Task: estimate the PBE result for Ti2Cd [I4/mmm].
Answer: magnetic moment per atom 0.0 μB/atom

Q: What does r²SCAN give for Gd4N2S3 [C2/m]?
A: The maximum local moment m_max is 6.84 μ_B, the magnetization is 0.00 T and the E(lowest non-FM order) − E(FM) is -4 meV per magnetic atom.

Q: What does r²SCAN give for Ba2SmNbO6 (barium samarium niobate) [Fm-3m]?
A: The formation energy per atom is -3.3 eV/atom.

Q: What does r²SCAN give for RbPrO2 [Cmcm] (remark: 4f levels left out)?
A: The calculated energy gap is 3.1 eV.

Task: estimate the PBE result for Th6IrIn2 [I4/m].
Answer: density 11.52 g/cm³, ΔE vs. competing phases 65 meV per atom, E_coh 5.84 eV/atom and density of states at the Fermi energy 1.29 per eV per atom

Task: estimate the r²SCAN result for Ir3TeBr7 [P3m1].
Answer: electronic dielectric permittivity ε_el (r2SCAN meta-GGA) 6.42

Task: estimate the a learned potential, at 300 K with vibrations, on a structure that the potential relaxed and DFT didn't result for Ba2SrSi3O9 [P-1].
Answer: MLIP atomic volume at room temperature with phonon contributions 15.12 Å^3/atom

Q: What does PET-MAD give for GeNb2O7 [C2/c] (temperature: 1600)?
A: The CTE anisotropy Δα (max − min over a, b and c) between 300 K and 1600 K, from MD using a universal MLIP is 3.6 ppm/°C.

Q: What does HSE06 give for CaBe2O3 [Cmc2_1]?
A: The calculated energy gap is 6.5 eV.

Q: What does HSE06 give for paraelectric lithium tantalate?
A: The cell volume per atom is 11 Å^3/atom.
Measurements on LiTaO3 (R3c) find a volume of 10.57 Å³/atom (293 K, diffraction).

Q: What does r2SCAN0 give for monoclinic lithium carbonate?
A: The formation energy per atom is -2.1 eV/atom.
Measurements on Li2CO3 (C2/c) find a formation enthalpy of -1200 kJ/mol (thermochemical compilation).

Task: estimate the r2SCAN+U result for SrNi3O6 [C2/m].
Answer: calculated energy gap 1.0 eV

Q: What does HSE06 give for TaCrSi [Pnma]?
A: The E_g (HSE06) is 0.00 eV.

Task: estimate the HSE06 result for LuAgSe2 [R-3m].
Answer: calculated direct band gap 3.15 eV

Q: What does r²SCAN give for MnAl2Te4 [Amm2]?
A: The cell volume per atom is 32 Å^3/atom.

Task: estimate the r²SCAN result for Li2MgGe [P4/mmm].
Answer: formation energy per atom -0.3 eV/atom